Calculated properties

With v2-sregTM, we obtain for Se4Ti3 (P6_3/m) (remark: doubtful: the average over energy may be far from the value at the Fermi level itself, and can even change the other way) an electronic DOS in a window of about ±0.4 eV centered on the Fermi energy of 0.620 states/eV per atom. Measurements on Co2B (I4/mcm) find an ordered moment of 0.76 μB (tetragonal I4/mcm, for Co, magnetization). Calculations on Co2B (I4/mcm) with HSE yield an electronic DOS in a window of about ±0.4 eV centered on the Fermi energy of 0.236 states/eV per atom, a near-EF spin polarization of -23.77 % and a largest local spin magnetic moment μ_spin of 1.673 μB. With GGA-PBEsol, we obtain for Pb substituting for Mg in Mg2Sc3Cu (P4/mmm) (1 in 8) an electronic DOS in a window of about ±0.4 eV centered on the Fermi energy of 0.986 states/eV per atom. With r²SCAN, we obtain for Cr replacing Mn in Mn2Si2Y (I4/mmm) (site fraction 1/10) an electronic DOS in a window of about ±0.4 eV centered on the Fermi energy of 0.554 states/eV per atom, a near-EF spin polarization of -25.50 %, a net spin magnetic moment per cell of 22.91 μB and a largest local spin magnetic moment μ_spin of 2.591 μB. With optB86b-vdW, we obtain for Al3CoNb2 (P6_3/mmc) an electronic DOS in a window of about ±0.4 eV centered on the Fermi energy of 0.694 states/eV per atom. Calculations on Mo3N4Ti5 (Pmm2) with GGA-PBEsol yield an electronic DOS in a window of about ±0.4 eV centered on the Fermi energy of 0.678 states/eV per atom. Calculations on a neutral Cu vacancy (site 3 of 3) in Ba2Cu4GeSb3 (P-4m2) (supercell of 30 atoms) with HSE12 yield an electronic DOS in a window of about ±0.4 eV centered on the Fermi energy of 0.281 states/eV per atom. With HISS, we obtain for In substituting for Ge (site 1 of 4) in Ge3C2 (I-4m2) (16.7% In) an electronic DOS in a window of about ±0.4 eV centered on the Fermi energy of 0.130 states/eV per atom. With DFT-LDA, we obtain for Sr3HfAl2O9 (P-3m1) an electronic DOS in a window of about ±0.4 eV centered on the Fermi energy of 0.567 states/eV per atom. Calculations on Ir replacing Ge in Cu2GeTe3 (Cm) (site fraction 1/5) with HSE12s yield an electronic DOS in a window of about ±0.4 eV centered on the Fermi energy of 0.163 states/eV per atom. With r²SCAN, we obtain for Cu replacing Ir (next to 4 Ir and 4 Ni) in Ir5La2Ni5 (Pmmm) (site fraction 1/10) an electronic DOS in a window of about ±0.4 eV centered on the Fermi energy of 0.897 states/eV per atom. With GGA-PBEsol, we obtain for a neutral Ni vacancy in Co5Cu2Ni (Pmm2) (supercell of 32 atoms) an electronic DOS in a window of about ±0.4 eV centered on the Fermi energy of 1.092 states/eV per atom, a near-EF spin polarization of -65.44 %, a net spin magnetic moment per cell of 33.87 μB and a largest local spin magnetic moment μ_spin of 1.681 μB. Calculations on a neutral Fe vacancy in FeMn2Si (I4/mmm) (supercell of 32 atoms) with r²SCAN yield an electronic DOS in a window of about ±0.4 eV centered on the Fermi energy of 0.752 states/eV per atom, a near-EF spin polarization of -19.30 % and a largest local spin magnetic moment μ_spin of 3.404 μB. Calculations on Nb4NiPdS8 (P-1) with GGA-PBEsol yield an electronic DOS in a window of about ±0.4 eV centered on the Fermi energy of 0.597 states/eV per atom, a GH of 51.20 GPa, an E_Hill of 133.4 GPa, a maximum zone-centre vibrational frequency of the computational cell of 401.8 cm-1, an energy of mixing ΔE_mix (reference states: Nb2PdS4 and Nb2NiS4, both in space group C2/m) of 8.435 meV atom⁻¹ and a VRH Poisson's ratio of 0.303. With GGA-PBEsol, we obtain for CCr3Ge (Cmcm) an electronic DOS in a window of about ±0.4 eV centered on the Fermi energy of 1.017 states/eV per atom, a near-EF spin polarization of 4.32 % and a largest local spin magnetic moment μ_spin of 0.600 μB. Calculations on In replacing Zr (6-fold site) in hexagonal OZr (P-62m) (site fraction 1/18) with HSE yield an electronic DOS in a window of about ±0.4 eV centered on the Fermi energy of 0.146 states/eV per atom. Calculations on Ga replacing Sb in Cu2Pd5Sb (Fmmm) (site fraction 1/4) with r²SCAN yield an electronic DOS in a window of about ±0.4 eV centered on the Fermi energy of 0.482 states/eV per atom. With GGA-PBEsol, we obtain for a neutral Ir-on-In antisite defect in Ba3In4Ir4 (I-42m) (supercell of 33 atoms) an electronic DOS in a window of about ±0.4 eV centered on the Fermi energy of 0.657 states/eV per atom. With TPSS, we obtain for V4Ga2BC (Pm) an electronic DOS in a window of about ±0.4 eV centered on the Fermi energy of 0.511 states/eV per atom. Calculations on Cl replacing Se (site 5 of 5) in NbSe5Te3W3 (P1) (site fraction 1/10) with rVV10 yield an electronic DOS in a window of about ±0.4 eV centered on the Fermi energy of 0.391 states/eV per atom. With r²SCAN, we obtain for neutral interstitial Zr in C2VZr3 (P6_3/mmc) (supercell of 36 atoms) (remark: not the ground state) an electronic DOS in a window of about ±0.4 eV centered on the Fermi energy of 0.511 states/eV per atom, a near-EF spin polarization of 4.48 %, a net spin magnetic moment per cell of 8.632 μB and a largest local spin magnetic moment μ_spin of 1.781 μB. With GGA-PBEsol, we obtain for Co replacing Rh in Cr2Rh (Fd-3m) (site fraction 1/8) an electronic DOS in a window of about ±0.4 eV centered on the Fermi energy of 0.911 states/eV per atom. Calculations on Fe replacing Cr in Al2CrGa (I4/mmm) (site fraction 1/8) with GGA-PBEsol yield an electronic DOS in a window of about ±0.4 eV centered on the Fermi energy of 0.341 states/eV per atom, a near-EF spin polarization of -15.30 %, a net spin magnetic moment per cell of 0.129 μB and a largest local spin magnetic moment μ_spin of 1.990 μB. Calculations on a neutral Si-on-Ge antisite defect (site 6 of 7) in Ge7SiSn8 (P3m1) (supercell of 48 atoms) with HSE (remark: doubtful) yield an electronic DOS in a window of about ±0.4 eV centered on the Fermi energy of 0.083 states/eV per atom. Calculations on a neutral Cr vacancy in CrMnRuSb (F-43m) (supercell of 32 atoms) with r²SCAN yield an electronic DOS in a window of about ±0.4 eV centered on the Fermi energy of 0.357 states/eV per atom, a near-EF spin polarization of 77.53 %, a net spin magnetic moment per cell of 58.05 μB and a largest local spin magnetic moment μ_spin of 4.112 μB. Calculations on BaCuSn (P6_3/mmc) with BEEF-vdW yield an electronic DOS in a window of about ±0.4 eV centered on the Fermi energy of 0.709 states/eV per atom. With GGA-PBEsol, we obtain for Pt replacing Al in B2 AlNi (Pm-3m) (site fraction 1/16) an electronic DOS in a window of about ±0.4 eV centered on the Fermi energy of 0.447 states/eV per atom. With GGA-PBEsol, we obtain for a neutral Ba vacancy (site 2 of 2) in Ba4La3YTe8 (R-3m) (32-atom cell) an electronic DOS in a window of about ±0.4 eV centered on the Fermi energy of 0.443 states/eV per atom. Calculations on Mg substituting for Ag in Ca2AgAl7 (P4mm) (1 in 4) with DFT-LDA yield an electronic DOS in a window of about ±0.4 eV centered on the Fermi energy of 0.273 states/eV per atom. With OFR2, we obtain for AlNbRu2 (Fm-3m) an electronic DOS in a window of about ±0.4 eV centered on the Fermi energy of 0.100 states/eV per atom. With AM05, we obtain for a neutral As vacancy in AsNbOY (P4/nmm) (supercell of 32 atoms) an electronic DOS in a window of about ±0.4 eV centered on the Fermi energy of 0.382 states/eV per atom. With GGA-PBEsol, we obtain for Fe replacing Co (site 6 of 7) in Co7Cu7Ru2 (P3m1) (4.76% Fe substitution) an electronic DOS in a window of about ±0.4 eV centered on the Fermi energy of 0.842 states/eV per atom, a near-EF spin polarization of -38.68 %, a net spin magnetic moment per cell of 33.02 μB and a largest local spin magnetic moment μ_spin of 2.611 μB.